Calculated properties

Q: What does optPBE-vdW give for Sc2Ge2Te5 (010) (Cm) (film thickness 11.7 Å)?
A: The theoretical bandgap is 1.17 eV.

Task: estimate the DFT (PBEsol) result for the (110) surface of Rh5Pt (P4/mmm) (3.8 Å film).
Answer: theoretical bandgap 0.00 eV

Task: estimate the r2SCAN meta-GGA result for hexagonal perovskite RbCoCl3.
Answer: theoretical bandgap 0.63 eV

Q: What does r2SCAN meta-GGA give for a (100) film of IrCuZnGa (about 10 Å thick, with Ag for the outermost Cu)?
A: The theoretical bandgap is 0.00 eV.

Q: What does evGW0@r²SCAN give for columbite TiO2?
A: The theoretical bandgap is 4.44 eV.
In the lab, TiO2 (Pbcn) shows a band gap of 3.18 eV (powder, nanostructure, valence-loss EELS and UV-VIS diffuse reflectance).

Q: What does HSE06 hybrid DFT give for the (110) surface of MgYPt2 (Fm-3m) (7.0 Å film)?
A: The theoretical bandgap is 0.00 eV.

Task: estimate the r2SCAN meta-GGA result for ordered K0.5Li0.5Br (010) (Cmcm) (film thickness 21.7 Å).
Answer: theoretical bandgap 4.82 eV

Task: estimate the PBEsol+DMFT result for a (110) film of NiCu4 (about 8 Å thick ({210} on the underlying cubic axes), with Ir for the outermost Cu).
Answer: theoretical bandgap 0.00 eV

Q: What does r²SCAN+rVV10 give for a sheet of In4Ga2Te3Se3 (Cm) (2 layers)?
A: The theoretical bandgap is 1.17 eV.

Q: What does optPBE-vdW give for CoNi2Ga3 (P4/mmm)?
A: The theoretical bandgap is 0.00 eV.

Q: What does DFT (PBEsol) give for Ca2MgPd2 (100) (Immm) (film thickness 8.6 Å)?
A: The theoretical bandgap is 0.00 eV.

Task: estimate the HSE06 hybrid DFT result for the (100) surface of HfNb4N5 (I4/m) (10.5 Å film).
Answer: theoretical bandgap 0.00 eV

Task: estimate the HSE06 hybrid DFT result for Sr2Ca4La (11-20) (P3m1) (film thickness 7.8 Å).
Answer: theoretical bandgap 0.00 eV

Task: estimate the HSE06+D3(BJ) result for ordered GaTe0.25Se0.25S0.5 (Cm).
Answer: theoretical bandgap 1.84 eV

Q: What does PBEsol+DMFT give for RhCoPt2 (11-20) (R-3m) (film thickness 5.4 Å)?
A: The theoretical bandgap is 0.00 eV.

Task: estimate the HSE06 hybrid DFT result for the (110) surface of Mg4TiPt5 (P4/mmm) (4.1 Å film).
Answer: theoretical bandgap 0.00 eV

Task: estimate the HSE06 hybrid DFT result for the (100) surface of Ag2Al (C2/c) (7.1 Å film).
Answer: theoretical bandgap 0.00 eV

Task: estimate the HSE06 hybrid DFT result for Nb2CoNi3 (10-10) (P63/mmc) (film thickness 8.2 Å).
Answer: theoretical bandgap 0.00 eV

Q: What does HISS give for Ba2Pt2Al (11-20) (R-3m) (film thickness 8.7 Å)?
A: The theoretical bandgap is 0.00 eV.

Task: estimate the r2SCAN meta-GGA result for Cr3Pd (Pm-3n).
Answer: theoretical bandgap 0.00 eV

Task: estimate the DFT (PBEsol) result for Ba2ScBiO6 (R-3).
Answer: theoretical bandgap 1.88 eV

Q: What does HISS give for Mg2Sn2GeO8 (C2/m)?
A: The theoretical bandgap is 5.19 eV.

Task: estimate the TM result for SrMoNiP2 (100) (I-4m2) (film thickness 7.8 Å).
Answer: theoretical bandgap 0.00 eV

Q: What does HSE06 hybrid DFT give for ZnTiO3 (110) (P-1) (film thickness 11.7 Å)?
A: The theoretical bandgap is 4.66 eV.
Experiment gives bulk ZnTiO3 (R-3) a band gap of 3.1 eV.